Calculated properties

Compound; Space group; Case; Functional; Remark; Result; lab value
WNbGeSi3; P4/mmm; -; DFT-PBEsol; -; "elastic constant C33 438.5 GPa; elastic constant C44 196.3 GPa; Poisson's ratio (Hill average) 0.179; longitudinal speed of sound in a polycrystal 7.002 km/s; transverse speed of sound in a polycrystal 4.379 km/s; elastic Debye temperature 592.5 K"; -
cubic LaFeO3; Pm-3m; -; rVV10+U; -; volume 12.6 Å³/atom; LaFeO3 (Pnma): volume = 12.14 Å³/atom (275 K, diffraction)
CsRbNa2S2; P4mm; -; DFT-PBEsol; -; volume 28.3 Å³/atom; -
Ta2Ti3Ir; R-3m; -; DFT-r2SCAN; -; density of states within about 0.4 eV of the Fermi level 0.749 states/eV per atom; -
BeZnTe2; P3m1; -0.75% (0001) biaxial strain; DFT-r2SCAN; -; "mean lattice thermal conductivity at 300 K 21.67 W/(m K); lattice thermal conductivity across the c axis at 300 K 23.71 W/(m K); lattice thermal conductivity along the c axis at 300 K 17.60 W/(m K); mean lattice thermal conductivity at 300 K with a single isotope of each element 23.93 W/(m K)"; -
Au2Cd; Immm; -; optB88-vdW; -; "density of states within about 0.2 eV of the Fermi level 0.289 states/eV per atom; mean Fermi velocity 13.58 10⁵ m/s"; -
Cr4Ru; I4/m; -; PET-OMAD-S (machine-learned potential); -; lowest optical phonon at the zone centre (negative if imaginary) 157.0 cm⁻¹; -
Ba3Mg2Cu2P4; P-3m1; -; DFT-HSE06; -; "density 4.444 g/cm³; mean distance to the nearest neighbour 2.744 Å; lattice constant a 4.297 Å; lattice constant c 16.63 Å; mean distance from the P site to its first shell of neighbours 2.553 Å"; -
AlPO4; P21; -; DFT-HSE06; without LO-TO splitting; highest zone-center phonon frequency 1282 cm-1; -
orthorhombic RuTe2; -; -; WC; -; calculated band gap 0.30 eV; RuTe2 (phase not stated): band gap = 0.25 eV (thermal gap)
Li2NaInCl6; R3; -; MACE-MPA-0 (machine-learned potential); -; bulk modulus 22 GPa; -
GaNbO4; C2/m; -; MACE-MPA-0 (machine-learned potential); -; volume 13.0 Å³/atom; GaNbO4 (C2): volume = 12.59 Å³/atom (diffraction)
cubic Nb3Sn; -; ε_[001] = -0.8%, uniaxial; MACE-MPA-0 (machine-learned potential); -; volume 18.9 Å³/atom; unstrained Nb3Sn (Pm-3n): volume = 18.64 Å³/atom (diffraction)
K3Al2GaSb3H3; Cm; -; MACE-MPA-0+D3(BJ) (machine-learned potential); -; "transverse speed of sound in a polycrystal 2.058 km/s; elastic Debye temperature 233.6 K"; -
Ta2Si; P-3m1; (10-10) plane strained biaxially by -3%, remaining dimensions unchanged; HISS; without LO-TO splitting; highest zone-center phonon frequency 494 cm-1; -
Ca2Rh3Ni; R-3m; -; PET-OMat-S (machine-learned potential); -; bulk modulus 114 GPa; -
AlBN2; P-4m2; -; DFT-HSE06; -; calculated band gap 4.40 eV; -
Cs6OTe2; Fm-3m; -; DFT-r2SCAN; -; calculated smallest direct gap 2.110 eV; -
CsGaGeSeS3; P1; -; DFT-PBEsol; -; "shear modulus (Hill average) 12.79 GPa; Young's modulus (Hill average) 32.73 GPa; Poisson's ratio (Hill average) 0.279; longitudinal speed of sound in a polycrystal 3.367 km/s; transverse speed of sound in a polycrystal 1.864 km/s"; -
MgGeN2; I-42d; -; DFT-PBEsol; -; mean electron effective mass 0.23 m_e; -
L12 Fe3Pt; Pm-3m; -1.5% biaxial strain in the (111) plane; DFT-PBEsol; -; "density of states within about 0.2 eV of the Fermi level 1.244 states/eV per atom; mean Fermi velocity 2.991 10⁵ m/s; spin polarisation near the Fermi level -21.27 %; largest spin moment on one atom 2.535 μB; energy relative to the unstrained cell 6.142 meV/atom; mean in-plane stress, positive in tension -5.618 GPa"; unstrained Fe3Pt (Pm-3m): ordered moment = 2.7 μB (for Fe)
Au2CdSnS3Te; Cm; -; PBEsol+D3(BJ); doubtful: it includes the strain energy of another functional's geometry; formation energy -0.16 eV/atom; -
chalcopyrite MgGeP2; -; +2% (100) biaxial strain; DFT-HSE06; -; volume 22.5 Å³/atom; -
HfCoGa5; P4/mmm; -; DFT-r2SCAN; -; formation energy -0.35 eV/atom; -